Computed values

DD-RSH-CAM with spin-orbit coupling predicts that cubic ordered CdTe0.75Se0.25 in P-43m has a calculated bandgap energy of 1.6 eV.
HSE06 predicts that NiAs-type magnesium monosulfide in P6_3/mmc has a calculated bandgap energy of 4.5 eV.
HSE06 predicts that tetragonal Be2SiTe4 in I-42m has a calculated bandgap energy of 1.1 eV.
HSE06 predicts that In16O17 in Cm has a calculated bandgap energy of 1.9 eV.
PBEsol gives trigonal Mo2TiC2 in P-3m1 a calculated bandgap energy of 0.0 eV.
In the lab, BaZnBO3F (P-6) shows an optical gap of 5.56 eV (UV cut-off). DD-r²SCANH with spin-orbit coupling gives hexagonal BaZnBO3F in P-6 a calculated bandgap energy of 7.3 eV.
HSE06 predicts that monoclinic MoLiOCl2F3 in C2/m has a calculated bandgap energy of 2.5 eV.
DD-RSH-CAM with spin-orbit coupling gives rhombohedral Ga7AsN6 in R3 a calculated bandgap energy of 2.5 eV.